DFT results

Within DFT-HSE06, Ba₄BiAsO₈ [#65] is found to have a calculated smallest direct gap of 3.083 eV. Ba₂Cu₂Cd₂S₅ [#12] ([001] axis strained by +2%, remaining dimensions unchanged) was studied in DFT-HSE06, where its calculated smallest direct gap equals 2.145 eV. When unstrained Ba2Cu2Cd2S5 (C2/m) is measured, the band gap is 2.21 eV (UV-vis diffuse reflectance). InBPAs [#156] was studied in DFT-r2SCAN, where its calculated smallest direct gap equals 0.238 eV. Within rVV10, CsLaTe2 [R3m] is found to have a calculated smallest direct gap of 1.986 eV. Within HISS, CuIn₃Sb₂Te₂ [#115] ([100] axis strained by -3%, remaining dimensions unchanged) is found to have a calculated smallest direct gap of 0.899 eV, an energy relative to the unstrained cell of 8.360 meV/atom and a uniaxial stress, positive in tension of -2.827 GPa. CsRb₃K₂As₂ [#156] ([0001] axis strained by +2%, remaining dimensions unchanged) was studied in DFT-r2SCAN, where its calculated smallest direct gap equals 0.429 eV. Within DD-RSH-CAM, Cs₂SeI₄ [#139] (ε_biax = +3% in the (001) plane) is found to have a calculated smallest direct gap of 3.781 eV. Within DFT (LDA), RaAuSeF [#129] (fixed RaAuSF cell) is found to have a calculated smallest direct gap of 0.241 eV. AlB₂N₃ [#186] was studied in MS2, where its calculated smallest direct gap equals 5.516 eV. Within DD-RSH-CAM+SOC, K₂Li₃I₅ [#12] (shear strain of +3.6% between the [001] and [010] directions) is found to have a calculated smallest direct gap of 5.812 eV. NaLi₂Zr₃Rh₃Sn₃ [#44] (under 12 GPa pressure) was studied in DFT-HSE06, where its calculated smallest direct gap equals 1.989 eV. Within HISS, K₂InTlI₆ [#146] is found to have a calculated smallest direct gap of 2.632 eV.